Computed values

Calculations on ZrMnNi6 in P4/mmm with AM05 yield a computed band gap of 0.00 eV. With HSE06, we obtain for NiAl7 in I4/mmm a computed band gap of 0.00 eV. Calculations on Ag2P2O7 in C2/m with HSE06 yield a computed band gap of 0.44 eV. Calculations on Pt4S in P-421c with AM05 yield a computed band gap of 0.00 eV. With HSE06+D3(BJ), we obtain for 1T-palladium diselenide in P-3m1 (1T-type starting structure, octahedral coordination) a computed band gap of 0.00 eV. As measured, PdSe2 (Pbca) has a band gap of 0.4 eV (powder, resistivity). Calculations on NbCr3C4 in Pm-3m ((001) biaxial strain, ε = -1%) with r2SCAN yield a computed band gap of 0.00 eV. With GLLB-SC, we obtain for MgZn2Te3 in Cc a computed band gap of 2.60 eV. Calculations on VCd3 in Pm-3m with r2SCAN+SOC yield a computed band gap of 0.00 eV.